Calculations on Zr5C2N3 (space group C2/m) with PET-MAD-S 1.6 (machine-learned potential) yield a volume of 12.5 Å³/atom.
In the lab, LiCl (Fm-3m) shows a volume of 17.00 Å³/atom (diffraction). Calculations on rock-salt lithium chloride with PET-OMat-S+D3(BJ) (machine-learned potential) yield a volume of 15.9 Å³/atom.
Calculations on Rb2Cd8As3P3 (space group P2/m) with GGA-PBE yield a volume of 27.1 Å³/atom.
Calculations on In4Se3S (space group Pm) with MACE-MPA-0+D3(BJ) (machine-learned potential) yield a volume of 29.4 Å³/atom.
Calculations on MgY2GeSb (space group Pmc21) with GGA-PBEsol yield a volume of 23.5 Å³/atom.
Experiment gives PbSe (Fm-3m) a volume of 28.71 Å³/atom (diffraction). Calculations on rock-salt lead selenide with PET-OMat-S (machine-learned potential) yield a volume of 30.0 Å³/atom.
Calculations on KCo2SbAs (space group I4mm) with SevenNet-0 (machine-learned potential) yield a volume of 21.7 Å³/atom.
Calculations on Be5CdO6 (space group Cm) with PBE+D3(BJ) yield a volume of 8.2 Å³/atom.
Calculations on BiSbSeTe2 (space group R3m) with PBE+D3(BJ) yield a volume of 30.5 Å³/atom.
With PET-MAD-S 1.6 (machine-learned potential), we obtain for TaNbN2 (space group P-6m2) a volume of 10.6 Å³/atom.
Calculations on Ti3VO8 (space group C2/m) with SevenNet-l3i5 (machine-learned potential) yield a volume of 10.6 Å³/atom.
Calculations on SnSi3C2Ge2 (space group Pm) with PET-MAD-S 1.6 (machine-learned potential) yield a volume of 16.4 Å³/atom.
With PET-MAD-S 1.6 (machine-learned potential), we obtain for hexagonal niobium diboride a volume of 9.3 Å³/atom.
Calculations on HfZrN (space group Pmn21) with GGA-PBEsol yield a volume of 15.4 Å³/atom.
Calculations on SnGe (space group Fmmm) with GGA-PBE yield a volume of 24.0 Å³/atom.
When CdTe (F-43m) is measured, the volume is 34.01 Å³/atom (diffraction). Calculations on sphalerite-type cadmium telluride with GGA-PBEsol yield a volume of 34.2 Å³/atom.
With r²SCAN, we obtain for Ag2Nb2N3F3 (space group C2) a volume of 13.0 Å³/atom.
Calculations on W2Se3Te (space group Pmc21) with PBE+D3(BJ) yield a volume of 21.0 Å³/atom.
With PBE+D3(BJ), we obtain for WReS4 (space group Cm) a volume of 17.1 Å³/atom.
Calculations on Te3Se5 (space group Pm-3m) with WC yield a volume of 25.2 Å³/atom.
Calculations on MnZn3S4 (space group Pm-3m) with PET-OMat-S (machine-learned potential) yield a volume of 16.8 Å³/atom.
With AM05, we obtain for SnGe4C (space group Cm) a volume of 21.2 Å³/atom.
With PET-OMAD-S (machine-learned potential), we obtain for ScCuSi (space group P-62m) a volume of 15.1 Å³/atom.
Calculations on HfVNiSi2 (space group I-4m2) with GGA-PBEsol yield a volume of 14.3 Å³/atom.